{"compound": "gamma-tungsten trioxide", "system": "+2% axial strain along [100] at fixed cross-section", "method": "GGA-PBE", "E(ε) − E(0) [meV/atom]": 2.615, "uniaxial stress (tension positive) [GPa]": 3.322}
{"compound": "BiSb₅Se₉", "system": "2D slab, uniaxially strained in-plane by +2.4%, normal to a shortest lattice vector", "method": "HSE06@PBE", "computed E_gap [eV]": 0.88}
{"compound": "ordered Na₂AuSb₀.₅As₀.₅", "space_group": "No. 38", "method": "GGA-PBE", "volume [Å³ per atom]": 24.8}
{"compound": "Fe₂Rh₈As₃P₂", "space_group": "No. 166", "method": "GGA-PBE", "total magnetic moment per atom [Bohr magnetons per atom]": 0.18}
{"compound": "GaAlN2", "space_group": "Cm", "method": "r2SCAN+D3(BJ)", "harmonic mean of the directional hole effective masses [m0]": 0.634}
{"compound": "ZnTe", "space_group": "F-43m", "system": "+1.2% biaxial strain in the (001) plane", "method": "GGA-PBE", "volume [Å³ per atom]": 29.8, "measured": "unstrained ZnTe (F-43m): volume = 28.08 Å³/atom (diffraction)"}
{"compound": "Sn₃S₄Se₂", "space_group": "No. 164", "system": "biaxially strained by -1.5% in the (0001) plane", "method": "B3LYP", "computed E_gap [eV]": 1.77}
{"compound": "iridium palladium nickel silicide IrPdNi₂Si₄", "space_group": "No. 6", "method": "GGA-PBE", "remark": "doubtful: it includes the strain energy of another functional's geometry", "ΔHf [eV per atom]": -0.53}
{"compound": "SnGeRhVTe₆", "system": "2D slab, +4.8% in-plane biaxial strain", "method": "PBEsol+U", "total magnetic moment per atom [Bohr magnetons per atom]": 0.20}
{"compound": "Cu (copper)", "space_group": "No. 225", "method": "GGA-PBEsol", "elastic stiffness coefficient c44 [GPa]": 91.69, "Poisson's ratio νH in the Hill approximation": 0.342, "longitudinal wave velocity of the polycrystalline aggregate [km/s]": 5.142, "isotropic aggregate VS [km/s]": 2.519, "Debye temperature from elastic constants [K]": 373.9, "measured": "C44 = 75.4 GPa (at room temperature, by averaging published measurements, on single crystals), Poisson's ratio = 0.34 (fcc, 298 K), longitudinal speed of sound = 4700 m/s (typical value), transverse speed of sound = 2250 m/s (polycrystal, ultrasonic), Debye temperature = 343 K (low-temperature value)"}
{"compound": "Hf2S3O", "space_group": "P21", "method": "HSE06@PBE", "computed lowest direct band-gap energy E_dir [eV]": 2.592}
{"compound": "CeNi₄Cd intermetallic", "space_group": "No. 216", "system": "uniaxial strain ε = +1.5% along [001]", "method": "GGA-PBE", "softest optical mode frequency at q = 0 (negative if unstable) [cm⁻¹]": 103.1}